{"compound": "In5P2As3", "space_group": "Cm", "system": "pressure: 6 GPa", "method": "GFN1-xTB (tight binding)", "atomic volume [Å3/atom]": 25}
{"compound": "TaTi2Mo9", "space_group": "Immm", "method": "r2SCAN", "DOS near E_F (about ±0.4 eV) [states/eV per atom]": 0.601, "max. Γ phonon freq. (computed cell) [cm⁻¹]": 293.6, "TiMo3–TaMo3 mixing energy (Immm endmembers as reference) [meV/atom]": -1.062}
{"compound": "CaO", "space_group": "P6_3/mmc", "measured": "CaO (Fm-3m): highest zone-centre phonon 311 cm⁻¹", "method": "PBEsol", "remark": "without LO-TO splitting", "highest Γ-point phonon frequency [cm⁻¹]": 381}
{"compound": "In2S2Se", "space_group": "I4_1md", "method": "r2SCAN", "formation energy from the elements [eV atom⁻¹]": -0.7}